mitrofanovite Pt3Te4 (R-3m), (11-20) surface, 8.0 Å film; r²SCAN; average distance from each atom to its closest neighbor: 2.599 Å; slab thickness between the outermost nuclei: 6.347 Å; minimum nearest-neighbour distance: 2.574 Å
VAu8 (I4/mmm), (001) facet, t_film = 8.0 Å; HSE06 (remark: not the ground state); calculated energy band gap: 0.00 eV
MnCo5Ga2 (I4/mmm), (100) surface, 4.0 Å film; HISS (remark: doubtful: it includes the strain energy of another functional's geometry); surface formation energy: 1.12 J m⁻²
ordered SnS1.5Te0.5 (P1), substitutional Cl on the Te site (site 1 of 2), 1 of 4 replaced; r²SCAN; near-Fermi-level density of states (DOS, window half-width ≈ 0.4 eV): 0.198 states/eV per atom
ordered SnGe0.5Si1.5N4 (C2/m), substitutional Al on the Si site (6-fold site), 1 of 6 replaced; PBEsol (remark: doubtful: the moment doesn't fit the electron count, so bands are partly filled on this k-mesh); calculated widest band gap in the vicinity of the Fermi level: 1.007 eV; calculated HOMO-LUMO gap: 0.000 eV
TiIrO4, (110)-cut slab, film thickness ca. 9 Å, Miller indices {100} in the underlying tetragonal lattice, Se substitution at the outermost O positions; r²SCAN; near-Fermi-level density of states (DOS, window half-width ≈ 0.2 eV): 0.441 states/eV per atom
VPt2S4Te2 (C2/m), 2D slab, 2 monolayers; LDA; net spin moment: 0.12 μB per atom
BiInSe3 (Pnma), (010) facet, t_film = 6.1 Å; HSE06; surface formation energy: 0.34 J m⁻²
ZrGeO4 (C2/c), substitutional Fe on the Zr site, 1 of 4 replaced; PBEsol (remark: doubtful: it relaxed to a cell whose proportions differ from the given one's by over 8%); net magnetic moment of the simulation cell (spin only): 4 Bohr magnetons; maximum atom-resolved spin moment: 3.302 Bohr magnetons
CaSn2Bi2 (P21/m); BEEF-vdW; near-Fermi-level density of states (DOS, window half-width ≈ 0.4 eV): 0.448 states/eV per atom
CdZnSnSe4 (I-4), substitutional Nb on the Sn site, 1 of 5 replaced; r²SCAN; net magnetic moment of the simulation cell (spin only): 1 Bohr magnetons; maximum atom-resolved spin moment: 0.634 Bohr magnetons
Au2Zn2Al (Cmc21), (010) surface, 13.7 Å film; PBEsol; near-Fermi-level density of states (DOS, window half-width ≈ 0.2 eV): 0.367 states/eV per atom
Y4C2Te (R-3m), (11-20) surface, 5.5 Å film; PET-MAD-S 1.6 (machine-learned potential); surface formation energy: 1.25 J m⁻²
HfPt4Se9Te (P3m1), neutral Pt vacancy (site 4 of 4), 45-atom cell; rVV10; near-Fermi-level density of states (DOS, window half-width ≈ 0.4 eV): 0.374 states/eV per atom
Ag7Al (P-1), neutral N interstitial, 24-atom simulation cell, Ag-rich chemical potentials; HSE06 (remark: doubtful: it includes the strain energy of another functional's geometry); formation energy E_f: 2.35 eV
Yb2CoNi3Si4 (C222); PBEsol; enthalpy of formation: -0.79 eV atom⁻¹
Fe5Ag4Ni (Pmmm); EAM (force field); incompressibility: 120 GPa
Zr2CoGa3 (P63/mmc); PBEsol; incompressibility: 144 GPa
Ni5O8 (C2/m), neutral O vacancy (site 1 of 3), periodic cell with 26 atoms; r²SCAN (remark: not the ground state); avg. 1NN radial relaxation around the defect (+ outward, − inward): -0.007 Å; maximum host-atom displacement: 0.062 Å
Pt2PdGe4 (R-3m), (11-20) facet, t_film = 6.0 Å; PET-MAD-S 1.6 (machine-learned potential); surface formation energy: 1.03 J m⁻²
ordered ScSe0.5S0.5 (P63/mmc), (11-20) facet, t_film = 9.2 Å; PBEsol; near-Fermi-level density of states (DOS, window half-width ≈ 0.4 eV): 0.615 states/eV per atom
ordered Hf0.4Zr0.6Se1.4Te0.6 (P1), substitutional P on the Se site (site 4 of 7), 1 of 14 replaced; r2SCAN+D3(BJ); cell parameter a: 3.809 Å; unit-cell edge length b: 9.260 Å; lattice parameter c: 11.91 Å; average nearest-neighbor distance at the 3-coordinate dopant site: 2.532 Å; relative change in mean atomic volume: -1.390 %
SrNiF4 (Cmc21); HSE06 (remark: not the ground state); mean atomic volume: 13.7 Å³ per atom
hexagonal FeGe (P6/mmm); LDA; net spin moment: 0.57 μB per atom; vs experiment: FeGe (P213): net moment 0.5 μB/atom (on a bulk sample)
Ga3Al2B3P8 (P222), neutral P vacancy (next to 1 B), 32-atom cell; r²SCAN; maximum host-atom displacement: 0.481 Å
MgZn3Sn2O8 (C2/m), neutral Zn vacancy (6-fold site), 28-atom cell; HSE06; calculated widest band gap in the vicinity of the Fermi level: 2.171 eV; calculated HOMO-LUMO gap: 0.000 eV; net magnetic moment of the simulation cell (spin only): 2 Bohr magnetons; maximum atom-resolved spin moment: 0.305 Bohr magnetons
PtPd3Al3Ge (R3), substitutional Cu on the Pd site, 1 of 12 replaced; SevenNet-l3i5 (machine-learned potential); substitution energy: 1.29 eV
Hf7Zr3 (Immm), (100) surface, 9.6 Å film; HSEsol; calculated energy band gap: 0.00 eV
Ba2CaWO6 (C2/m), (010) surface, 8.8 Å film; r²SCAN; average distance from each atom to its closest neighbor: 2.118 Å; slab thickness between the outermost nuclei: 8.456 Å; minimum nearest-neighbour distance: 1.814 Å
MgGa11Al2N4P10 (P1); r²SCAN; calculated widest band gap in the vicinity of the Fermi level: 0.955 eV; calculated HOMO-LUMO gap: 0.000 eV
Ca2Mg3Au2Ga (Cm), neutral Au vacancy (next to 3 Ca, 1 Ga and 5 Mg), periodic cell with 48 atoms; PBEsol; near-Fermi-level density of states (DOS, window half-width ≈ 0.4 eV): 0.496 states/eV per atom
ordered Cd0.5Zn0.5Se (Pmn21); HSE06; calculated energy band gap: 1.81 eV; vs experiment: Cd0.5Zn0.5Se (alloy, F-43m): band gap 2.1 eV (experimental value quoted from Adachi's 2009 compilation)